DFT results

* Ge7Si3 (Imm2): DFT (PBEsol) bulk modulus B0 76 GPa
* ordered FeSi0.75Ge0.25 (Im-3m, #229): r2SCAN meta-GGA ρ 7.505 g/cm3, ⟨dNN⟩ 2.391 Å, a-axis lattice constant 5.521 Å, average distance from Si to its 8 nearest neighbors 2.391 Å, average distance from Ge to its 8 nearest neighbors 2.391 Å
* delafossite AgInO2 (R-3m), -1.2% uniaxial strain along [1-100]: PET-OMat-S (machine-learned potential) wavenumber of the lowest-lying optical phonon at the Brillouin zone centre (negative if imaginary) 78.05 cm⁻¹
* MnGe4 (Im-3m, #229): DFT (PBEsol) cell volume per atom 17.7 A^3/atom
* ZrNbSi2As2 (P4mm, #99): rev-vdW-DF2 cell volume per atom 17.3 A^3/atom
* cubic BaNbO3, at 5 GPa: DFT (PBEsol) DOS within ~0.2 eV of EF 0.234 states/eV per atom, isotropic shear modulus μ (Hill approximation) 103.0 GPa, Young's modulus (Voigt–Reuss–Hill average) 265.7 GPa, C11 394.6 GPa, C12 117.5 GPa, C44 84.40 GPa
* ordered TiNiCuIn0.5Al0.5 (P-4m2, #115), at the lattice parameters of Ti2Pt2Cu2InAl: DFT (PBEsol) DOS within ~0.2 eV of EF 0.579 states/eV per atom
* r-BN (R3m), -1% biaxial strain in the (0001) plane: HSE06 hybrid DFT calculated lowest direct band-gap energy E_dir 6.185 eV [experiment: BN (hexagonal (h-BN), P63/mmc): smallest direct gap = 6.45 eV (film, doped, 300 K, photocurrent excitation spectroscopy)]
* NaBeSb (P4/nmm, #129): DFT (PBEsol) calculated bandgap energy 0.58 eV
* TiAuAl (P-6m2, #187): DFT-LDA cell volume per atom 15.8 A^3/atom
* RhAg (P-3m1, #164): HSE06 hybrid DFT cell volume per atom 15.5 A^3/atom
* TiAl2Si2 (P-3m1), on the lattice of ScAl2Si2: r2SCAN meta-GGA calculated bandgap energy 0.00 eV
* ordered In0.5Al0.25Ga0.25Se (P1, #1), under biaxial strain of -0.8% in the (001) plane: DFT-LDA calculated lowest direct band-gap energy E_dir 0.845 eV
* ordered Cs0.25Rb0.5Li0.25F (Imm2, #44): PBE0 bulk modulus B0 27 GPa
* Na2Li2BaP2 (R-3m, #166): PET-OMAD-S (machine-learned potential) isotropic shear modulus μ (Hill approximation) 25.60 GPa, Young's modulus (Voigt–Reuss–Hill average) 61.46 GPa, C11 75.66 GPa, C12 18.87 GPa, C13 16.15 GPa, C33 57.16 GPa
* BaHOBr (P3m1, #156): HSE06+BSE refractive index n at 589 nm with electron-hole interaction 1.920